Computed values

crystal  space group  system  method  remark  result  expt.
hafnium ruthenium arsenide HfRu$_2$As$_2$  No. 139  -  HSE06 hybrid DFT  -  softest optical mode frequency at q = 0 (negative if unstable) 48.13 1/cm  -
SbS$_2$  No. 5  -  HSE06+D3(BJ)  -  computed band gap E$_g$ 1.56 eV  -
Sr2Ni3P4  P-4m2  -  PET-OMat-S (machine-learned potential)  -  Hill-averaged shear modulus G$_H$ 62.15 GPa; Young's modulus (Voigt–Reuss–Hill average) 153.1 GPa; C$_{11}$ 169.8 GPa; C$_{12}$ 58.86 GPa; C$_{13}$ 59.17 GPa; C$_{33}$ 160.7 GPa  -
intermetallic Co$_3$PdMn$_4$  No. 229  -  r2SCAN meta-GGA  -  calculated density 8.377 g/cm^3; avg. NN distance r$_{NN}$ 2.530 Å; lattice parameter a 5.842 Å; Pd-site bond length averaged over the 8 nearest neighbours 2.530 Å  -
GeHgSeTe  P-6m2  -  optB88-vdW  -  cell volume per atom 36.0 Å3/atom  -
NbHf$_3$CN$_3$  No. 221  -  SOGGA  without LO-TO splitting  highest optical phonon frequency at Γ 611 1/cm  -
Zn$_3$SnSe$_2$STe  No. 8  -  SCAN  doubtful: it includes the strain energy of another functional's geometry  ΔE$_f$ -0.52 eV per atom  -
CaCoMnGe2  I-4m2  +0.5% biaxial strain in the (001) plane  PET-OMat-S (machine-learned potential)  -  strain energy E$_s$ 0.312 meV per atom; mean in-plane stress (negative in compression) 0.588 GPa  -
YVO4  I41/amd  -  GGA-PBEsol  -  κ$_l$,avg (300 K) 8.578 W m⁻¹ K⁻¹; 300 K lattice thermal conductivity (LTC) transverse to the c axis 7.550 W m⁻¹ K⁻¹; c-axis κ$_{lat}$ at room temperature 10.63 W m⁻¹ K⁻¹; mean κ$_{lat}$ of the monoisotopic crystal at room temperature 8.586 W m⁻¹ K⁻¹  thermal conductivity 7 W/(m K) (single crystal, along a, undoped, approximate literature average), thermal conductivity 8.9 W/(m K) (in the basal plane, 295 K, quasi-one-dimensional flash method), thermal conductivity 9.5 W/(m K) (single crystal, along c, undoped, approximate literature average)
intermetallic W$_2$IrNi  No. 25  -3% uniaxial strain along [100]  r2SCAN+SOC  -  electronic DOS in a window of about ±0.2 eV centered on the Fermi energy 0.628 states/eV per atom; average band velocity magnitude at E$_F$ 4.175 10⁵ m/s; strain energy E$_s$ 21.20 meV per atom; tension-positive uniaxial stress -16.67 GPa  -
lanthanum scandium indium nitride LaSc$_2$InN$_4$  No. 47  -  PET-OMat-S (machine-learned potential)  without LO-TO splitting  highest optical phonon frequency at Γ 577 1/cm  -
scandium bismuth oxide ScBiO$_3$  No. 9  +1.5% biaxial strain in the (001) plane  PBE0  -  cell volume per atom 14.1 Å3/atom  unstrained ScBiO3 (C2): volume 13.73 Å³/atom (diffraction)
SrCu5  F-43m  on the lattice of SrAu5  AM05  -  electronic DOS in a window of about ±0.2 eV centered on the Fermi energy 0.491 states/eV per atom  -
sodium tantalum bismuth oxide Na$_2$TaBiO$_6$  No. 146  +0.8% biaxial strain in the (0001) plane  r2SCAN meta-GGA  -  strain energy E$_s$ 1.121 meV per atom; mean in-plane stress (negative in compression) 1.833 GPa  -
SnZnCu$_2$S$_2$Se$_2$  No. 42  -  MACE-MPA-0 (machine-learned potential)  -  ΔE$_f$ -0.43 eV per atom  -
Ba2TlTaO6  Fm-3m  -  GGA-PBEsol  -  ΔE$_f$ -2.50 eV per atom  -
4H-germanium  -  -2.4% uniaxial strain along [11-20]  GFN1-xTB (tight binding)  -  softest optical mode frequency at q = 0 (negative if unstable) 40.42 1/cm  -
cesium copper aluminum fluoride CsCuAlF$_6$  No. 5  on the lattice of CsAgAlF6  HSE06 hybrid DFT  without LO-TO splitting  highest optical phonon frequency at Γ 619 1/cm  -
ZnAlPSe  R3m  -  rSCAN  -  directionally averaged hole effective mass (harmonic mean) 0.333 m_0  -
tungsten vanadium nitride WV$_3$N$_4$  No. 156  -  PET-OMat-S (machine-learned potential)  without LO-TO splitting  highest optical phonon frequency at Γ 711 1/cm  -
intermetallic Ca$_2$PdPt$_3$  No. 166  -  HSE06 hybrid DFT  -  ΔE$_f$ -0.96 eV per atom  -
intermetallic VRu$_2$  No. 71  on the lattice of VNi2  r2SCAN meta-GGA  -  electronic DOS in a window of about ±0.2 eV centered on the Fermi energy 1.034 states/eV per atom; average band velocity magnitude at E$_F$ 4.490 10⁵ m/s  -
intermetallic SrPd  No. 166  on the lattice of SrCu  GGA-PBEsol  -  electronic DOS in a window of about ±0.2 eV centered on the Fermi energy 0.693 states/eV per atom; average band velocity magnitude at E$_F$ 2.691 10⁵ m/s  -
intermetallic TiCoPtGa  No. 119  at 2 GPa  HSE06 hybrid DFT  -  electronic DOS in a window of about ±0.2 eV centered on the Fermi energy 0.086 states/eV per atom  -